First-principles data

compound & symmetry & case & theory & result & observed \\
\hline
Y₂Ru₃Cu & R3̄m & - & r2SCAN & unit-cell parameter a 5.250 angstrom; c-axis length 13.06 angstrom & - \\
Pt₂B & P6₃/mmc & hafnium-on-platinum substitution (HfPt), 2.78% Hf substitution & r2SCAN & unit-cell parameter a 2.952 angstrom; c-axis length 10.28 angstrom; average bond length at the dopant site (3 nearest neighbors) 2.593 angstrom; relative change in volume per atom 1.192 % & - \\
high-pressure clinoenstatite (magnesium metasilicate) & - & gallium-on-magnesium substitution (GaMg) (site 1 of 2), 1 in every 12 substituted & r2SCAN & unit-cell parameter a 9.454 angstrom; unit-cell edge length b 8.889 angstrom; c-axis length 5.005 angstrom; average bond length at the dopant site (6 nearest neighbors) 2.208 angstrom; relative change in volume per atom 1.679 % & - \\
NbMoAg2Al4 & Pmm2 & Pd substituting for Ag (next to 2 Ag, 6 Al, 2 Mo and 2 Nb), 1 in 8 & r2SCAN & unit-cell parameter a 3.869 angstrom; unit-cell edge length b 3.939 angstrom; c-axis length 8.409 angstrom; average bond length at the dopant site (12 nearest neighbors) 2.804 angstrom; relative change in volume per atom -0.717 % & - \\
CrOF₃ (chromium oxide trifluoride) & P4₁ & manganese-on-chromium substitution (MnCr), 1 in every 8 substituted & r2SCAN & unit-cell parameter a 5.143 angstrom; c-axis length 8.871 angstrom; average distance from the dopant site to its nearest neighbor 1.605 angstrom; relative change in volume per atom -0.386 % & - \\
stannite Cu₂HgSiTe₄ & I4̄2m & lead-on-copper substitution (PbCu), 1 in every 10 substituted & r2SCAN & unit-cell parameter a 6.266 angstrom; c-axis length 11.86 angstrom; average bond length at the dopant site (4 nearest neighbors) 3.086 angstrom; relative change in volume per atom 3.940 % & - \\
tetragonal SiS2 & I-42d & - & r2SCAN & unit-cell parameter a 5.545 angstrom; c-axis length 8.696 angstrom & a = 5.42, c = 8.718 Å (diffraction) \\
MgIn₂Ga₂ & P4/mbm & mercury-on-indium substitution (HgIn), 1 in every 12 substituted & r2SCAN & unit-cell parameter a 7.324 angstrom; c-axis length 4.088 angstrom; average bond length at the dopant site (6 nearest neighbors) 2.985 angstrom; relative change in volume per atom -0.646 % & - \\
LaIr₂Ge & I4₁/amd & - & r2SCAN & unit-cell parameter a 4.192 angstrom; c-axis length 36.06 angstrom & - \\
Mn₁₂Co₁₂WGe₁₁ & P6̄2m & - & PBEsol & unit-cell parameter a 6.976 angstrom; c-axis length 10.01 angstrom & - \\
InGaZnO₄ (IGZO) & R3m & gold-on-gallium substitution (AuGa), 1 in every 4 substituted & HSE06 & unit-cell parameter a 3.375 angstrom; c-axis length 25.57 angstrom; average bond length at the dopant site (5 nearest neighbors) 2.083 angstrom; relative change in volume per atom 2.388 % & - \\
Pd2Ni2GeSi & P4mm & Co substituting for Ni, 1 in 8 & r2SCAN & unit-cell parameter a 3.560 angstrom; c-axis length 6.159 angstrom; average bond length at the dopant site (12 nearest neighbors) 2.568 angstrom; relative change in volume per atom -0.163 % & - \\